[rev-vdW-DF2] SnPbSTe (R3m, #160), pressurized to 1.5 GPa: lattice constant a = 4.314 Å, unit-cell parameter c = 21.02 Å, crystal density = 7.140 g/cm3, mean nearest-neighbour (NN) spacing = 2.979 Å, volumetric strain = -2.943 %
[DFT (PBE)] NaAlSi (P4/nmm, #129): lattice constant a = 4.133 Å, unit-cell parameter c = 7.348 Å, crystal density = 2.065 g/cm3, mean nearest-neighbour (NN) spacing = 2.762 Å, shortest Si–neighbor distance in the first coordination shell = 2.574 Å, largest Si–ligand distance in the first coordination shell = 2.574 Å [experiment: a = 4.125, c = 7.368 Å (tetragonal anti-PbFCl type, single crystal, single-crystal X-ray diffraction)]
[DFT (PBE)] Mo3SSe5, nanosheet: lattice constant a = 3.297 Å, cell parameter along the b axis = 17.12 Å, mean nearest-neighbour (NN) spacing = 2.496 Å, thickness excluding van der Waals radii = 3.404 Å
[DFT (PBE)] ScPb2NbO6 (Amm2, #38), (100)-plane biaxial strain: +2%: lattice constant a = 8.002 Å, cell parameter along the b axis = 6.007 Å, unit-cell parameter c = 6.144 Å, crystal density = 7.289 g/cm3, mean nearest-neighbour (NN) spacing = 2.042 Å, shortest Pb–neighbor distance in the first coordination shell = 2.392 Å
[DFT (PBEsol)] Li3Co2VO6 (C2/m), -1% uniaxial strain along [010]: lattice constant a = 14.77 Å, cell parameter along the b axis = 2.803 Å, unit-cell parameter c = 4.991 Å, crystal density = 4.866 g/cm3, mean nearest-neighbour (NN) spacing = 1.964 Å, shortest V–neighbor distance in the first coordination shell = 1.973 Å
[DFT (PBEsol)] BaSrIrO4 (I4mm, #107): lattice constant a = 3.945 Å, unit-cell parameter c = 12.89 Å, crystal density = 7.965 g/cm3, mean nearest-neighbour (NN) spacing = 2.152 Å, shortest Ba–neighbor distance in the first coordination shell = 2.505 Å, largest Ba–ligand distance in the first coordination shell = 2.838 Å
[DFT (PBE)] AlN, +1.2% [11-20] uniaxial strain: lattice constant a = 3.130 Å, unit-cell parameter c = 5.005 Å, crystal density = 3.182 g/cm3, mean nearest-neighbour (NN) spacing = 1.903 Å, shortest N–neighbor distance in the first coordination shell = 1.903 Å, largest N–ligand distance in the first coordination shell = 1.915 Å [experiment: unstrained AlN (P63mc): density 3.3 g/cm³ (ceramic, AlN > 97%); unstrained AlN (wurtzite, P63mc): a = 3.112, c = 4.981 Å]
[DFT (r2SCAN)] Ga2TeS (Fmmm, #69): lattice constant a = 6.452 Å, cell parameter along the b axis = 11.08 Å, unit-cell parameter c = 11.42 Å, crystal density = 4.864 g/cm3, mean nearest-neighbour (NN) spacing = 2.616 Å
[DFT (PBEsol)] WO3 (Pm-3m): lattice constant a = 3.808 Å, crystal density = 6.971 g/cm3, mean nearest-neighbour (NN) spacing = 1.904 Å, shortest distance between tungsten and a neighbouring atom = 1.904 Å [experiment: a = 3.772 Å (powder); WO3 (P21/c): density 7.16 g/cm³]
[DFT (r2SCAN)] Hf2WMo3N6 (P3m1): lattice constant a = 2.925 Å, unit-cell parameter c = 17.18 Å, crystal density = 11.91 g/cm3, mean nearest-neighbour (NN) spacing = 2.204 Å, shortest W–neighbor distance in the first coordination shell = 2.190 Å, largest W–ligand distance in the first coordination shell = 2.205 Å
[DFT-LDA] SrPbTiSnO6 (Pmm2, #25): lattice constant a = 5.557 Å, cell parameter along the b axis = 5.566 Å, unit-cell parameter c = 4.043 Å, crystal density = 7.401 g/cm3, mean nearest-neighbour (NN) spacing = 2.046 Å, shortest Sr–neighbor distance in the first coordination shell = 2.638 Å
[r2SCAN+rVV10] B2NP (P-6m2), at 4.5 GPa: lattice constant a = 2.891 Å, unit-cell parameter c = 6.528 Å, crystal density = 2.340 g/cm3, mean nearest-neighbour (NN) spacing = 1.669 Å, shortest N–neighbor distance in the first coordination shell = 1.669 Å, largest N–ligand distance in the first coordination shell = 1.669 Å
[PBE+D3(BJ)] tetragonal BiOI, (001)-plane biaxial strain: +0.8%: lattice constant a = 4.033 Å, unit-cell parameter c = 9.036 Å, crystal density = 7.951 g/cm3, mean nearest-neighbour (NN) spacing = 2.700 Å, shortest I–neighbor distance in the first coordination shell = 3.379 Å, largest I–ligand distance in the first coordination shell = 4.265 Å [experiment: unstrained BiOI (tetragonal, P4/nmm): density 7.922 g/cm³ (298 K); unstrained BiOI (P4/nmm): a = 3.999, c = 9.167 Å (powder XRD)]
[DFT (PBEsol)] CoNiCu2 (P3m1), -1.6% biaxial strain in the (0001) plane: lattice constant a = 2.441 Å, unit-cell parameter c = 16.52 Å, crystal density = 9.534 g/cm3, mean nearest-neighbour (NN) spacing = 2.431 Å, shortest Cu–neighbor distance in the first coordination shell = 2.441 Å, largest Cu–ligand distance in the first coordination shell = 2.550 Å
[DFT (PBEsol)] SnGe7 (R3m, #160): lattice constant a = 4.091 Å, unit-cell parameter c = 40.17 Å, crystal density = 5.367 g/cm3, mean nearest-neighbour (NN) spacing = 2.476 Å, shortest Sn–neighbor distance in the first coordination shell = 2.570 Å, largest Sn–ligand distance in the first coordination shell = 2.641 Å
[DFT (PBE)] HfWO5 (I4mm, #107), pressurized to 10 GPa: lattice constant a = 5.309 Å, unit-cell parameter c = 8.947 Å, crystal density = 5.826 g/cm3, mean nearest-neighbour (NN) spacing = 1.843 Å, shortest O–neighbor distance in the first coordination shell = 1.785 Å, largest O–ligand distance in the first coordination shell = 1.983 Å
[DFT (PBEsol)] HgZnSSe (P3m1, #156): lattice constant a = 4.023 Å, unit-cell parameter c = 6.787 Å, crystal density = 6.580 g/cm3, mean nearest-neighbour (NN) spacing = 2.441 Å
[DFT (r2SCAN)] GeSiO4 (Cmmm, #65), +2% [100] uniaxial strain: lattice constant a = 6.168 Å, cell parameter along the b axis = 6.124 Å, unit-cell parameter c = 2.757 Å, crystal density = 5.252 g/cm3, mean nearest-neighbour (NN) spacing = 1.815 Å, shortest Si–neighbor distance in the first coordination shell = 1.786 Å
[DFT (PBEsol)] TiSiC2 (R3m), +1.5% biaxial strain in the (0001) plane: lattice constant a = 3.217 Å, unit-cell parameter c = 15.86 Å, crystal density = 3.503 g/cm3, mean nearest-neighbour (NN) spacing = 1.937 Å, shortest Si–neighbor distance in the first coordination shell = 1.901 Å, largest Si–ligand distance in the first coordination shell = 1.943 Å
[DFT (r2SCAN)] LaIr3Si2 (P6/mmm, #191), pressurized to 7.5 GPa: lattice constant a = 5.565 Å, unit-cell parameter c = 3.635 Å, crystal density = 13.15 g/cm3, mean nearest-neighbour (NN) spacing = 2.557 Å, shortest Si–neighbor distance in the first coordination shell = 2.426 Å, largest Si–ligand distance in the first coordination shell = 2.426 Å
[DFT (PBE)] BaPbSn2O6 (Fm-3m): lattice constant a = 8.314 Å, crystal density = 7.835 g/cm3, mean nearest-neighbour (NN) spacing = 2.251 Å
[DFT (PBE)] ZrTiNbN3 (Imm2, #44), -2.25% [100] uniaxial strain: lattice constant a = 3.051 Å, cell parameter along the b axis = 4.442 Å, unit-cell parameter c = 9.525 Å, crystal density = 7.050 g/cm3, mean nearest-neighbour (NN) spacing = 2.164 Å, shortest Ti–neighbor distance in the first coordination shell = 2.109 Å
[DFT (PBEsol)] SbBN2 (R3m), -0.8% biaxial strain in the (0001) plane: lattice constant a = 2.862 Å, unit-cell parameter c = 17.56 Å, crystal density = 6.424 g/cm3, mean nearest-neighbour (NN) spacing = 1.724 Å, shortest B–neighbor distance in the first coordination shell = 1.535 Å, largest B–ligand distance in the first coordination shell = 1.698 Å
[DFT (PBE)] Pd3Ga (Pm-3m, #221): lattice constant a = 3.921 Å, crystal density = 10.71 g/cm3, mean nearest-neighbour (NN) spacing = 2.773 Å
[DFT (PBEsol)] Ge2Bi2SeSTe3 (Cm, #8), pressurized to 4 GPa: lattice constant a = 12.91 Å, cell parameter along the b axis = 5.767 Å, unit-cell parameter c = 9.025 Å, crystal density = 7.368 g/cm3, mean nearest-neighbour (NN) spacing = 2.702 Å, shortest Ge–neighbor distance in the first coordination shell = 2.400 Å
[DFT (PBEsol)] δ-WN, +0.5% [1-100] uniaxial strain: lattice constant a = 2.857 Å, unit-cell parameter c = 2.873 Å, crystal density = 16.22 g/cm3, mean nearest-neighbour (NN) spacing = 2.184 Å, shortest W–neighbor distance in the first coordination shell = 2.184 Å, largest W–ligand distance in the first coordination shell = 2.188 Å [experiment: unstrained WN (delta, hexagonal, P-6m2): a = 2.893, c = 2.826 Å; unstrained WN (hexagonal, P-6m2): density 15940 kg/m³]
[DFT (PBE)] W2C (Pbcn, #60): lattice constant a = 4.750 Å, cell parameter along the b axis = 6.102 Å, unit-cell parameter c = 5.231 Å, crystal density = 16.63 g/cm3, mean nearest-neighbour (NN) spacing = 2.115 Å, shortest C–neighbor distance in the first coordination shell = 2.115 Å [experiment: a = 4.719, b = 6.017, c = 5.181 Å (single crystal, single-crystal X-ray diffraction, on the paper's own axes); W2C (hexagonal): density 17.3 g/cm³ (theoretical (fully dense), approximate)]
[DFT (PBEsol)] TaW2MoP4 (Cm, #8), (001)-plane biaxial strain: +1.6%: lattice constant a = 14.27 Å, cell parameter along the b axis = 3.272 Å, unit-cell parameter c = 5.558 Å, crystal density = 10.76 g/cm3, mean nearest-neighbour (NN) spacing = 2.453 Å, shortest W–neighbor distance in the first coordination shell = 2.431 Å
[DFT (r2SCAN)] Nb4As3P (C2), +1.6% biaxial strain in the (010) plane: lattice constant a = 4.926 Å, cell parameter along the b axis = 11.51 Å, unit-cell parameter c = 4.927 Å, crystal density = 7.460 g/cm3, mean nearest-neighbour (NN) spacing = 2.599 Å, shortest Nb–neighbor distance in the first coordination shell = 2.566 Å
[DFT (PBEsol)] SnSi6Ge7 (R3, #146), (0001)-plane biaxial strain: -0.8%: lattice constant a = 10.44 Å, unit-cell parameter c = 9.783 Å, crystal density = 4.290 g/cm3, mean nearest-neighbour (NN) spacing = 2.404 Å, shortest Ge–neighbor distance in the first coordination shell = 2.383 Å, largest Ge–ligand distance in the first coordination shell = 2.609 Å
[PBE+U] Mn2Ni2W2O9 (P-3c1, #165): lattice constant a = 5.266 Å, unit-cell parameter c = 14.37 Å
[DFT (PBEsol)] TiSi2O6 (C222, #21), pressurized to 3 GPa: lattice constant a = 5.110 Å, cell parameter along the b axis = 9.318 Å, unit-cell parameter c = 5.793 Å, crystal density = 2.408 g/cm3, mean nearest-neighbour (NN) spacing = 1.634 Å